Calculated properties

Within r2SCAN+U, CuFe₂As₂O₁₀H₂ (P-1) is found to have a theoretical band gap of 2.62 eV.
Within r2SCAN, Ru₂NbMg (P4/mmm) is found to have a product of resistivity and electron mean free path along the least favourable axis of 17.0 ×10⁻¹⁶ Ω m².
Sr3Pd3Ag (Cmcm) was studied in r2SCAN, where its Pd–Pd nearest-neighbor distance equals 2.73 angstrom, its d_NN(Pd–Ag) equals 2.75 angstrom and its d_NN(Sr–Pd) equals 3.09 angstrom.
PbNiSe₂O₆ (Cmc2₁) was studied in r2SCAN+U, where its electric field gradient V_zz at Pb equals 4.80 ×10²¹ V/m², its Pb quadrupolar asymmetry parameter η_Q equals 0.19, its electric field gradient V_zz at Ni equals 2.04 ×10²¹ V/m², its Ni quadrupolar asymmetry parameter η_Q equals 0.03, its magnitude of the Ni quadrupole coupling constant equals 7.98 MHz and its highest Ni NQR frequency equals 3.99 MHz.
Ga₂PtRhFe₂Ti₂ (P-4m2) was studied in r2SCAN, where its average Bader volume of Ti equals 9.2 Å³, its average Bader volume of Fe equals 13.1 Å³, its average Bader volume of Rh equals 18.5 Å³, its average Bader volume of Pt equals 20.8 Å³ and its average Bader volume of Ga equals 12.6 Å³.
TbFeSi (P4/nmm) was studied in r2SCAN, where its d_NN(Fe–Si) equals 2.41 angstrom and its d_NN(Tb–Fe) equals 2.95 angstrom.
Within r2SCAN+U+rVV10, Mn₇Sb₁₀O₁₈Br₈ (P-1) is found to have a volume of 19.3 Å^3/atom. When Mn7Sb10O18Br8 (P-1) is measured, the volume is 19.50 Å³/atom (293 K, diffraction).
Within r2SCAN, Ga₁₆Co₃Ho₄ (P4/mmm) is found to have an average interband ε₂ between 800 and 2500 nm of 36.